First-principles data

Within DFT (r2SCAN), Hf5TaGe4 (No. 83) is found to have a bulk modulus B of 154 GPa.
Within DFT (r2SCAN), NaSr3Be3(BO3)3F4 (No. 160) is found to have a bulk modulus B of 83 GPa.
Within DFT (r2SCAN), TiMn2GaC2 (No. 194) is found to have a bulk modulus B of 166 GPa.
Ti4VGe3 (No. 162) was studied in DFT (PBEsol), where its bulk modulus B equals 151 GPa.
Zr3SnN (No. 63) was studied in DFT (r2SCAN), where its bulk modulus B equals 144 GPa.
Pr11Ni4In9 (No. 65) was studied in r2SCAN+rVV10, where its bulk modulus B equals 63 GPa.
Sc3AlO6 (No. 206) was studied in DFT (r2SCAN), where its bulk modulus B equals 190 GPa.
Within r2SCAN+rVV10, ZrAsSe (P4/nmm) is found to have a bulk modulus B of 112 GPa.
Nb2CAs MAX phase was studied in r2SCAN+rVV10, where its bulk modulus B equals 221 GPa. When it is measured, the bulk modulus is 224 GPa (295 K, synchrotron X-ray diffraction in a diamond anvil cell to 41 GPa).
nickel monoboride (No. 63) was studied in r2SCAN+rVV10, where its bulk modulus B equals 284 GPa.
Within r2SCAN+rVV10, BiGe2Te4 (No. 12) is found to have a bulk modulus B of 40 GPa.
Within DFT (r2SCAN), chromium silicon tritelluride (No. 148) is found to have a bulk modulus B of 22 GPa. Experiment gives it a bulk modulus of 37 GPa.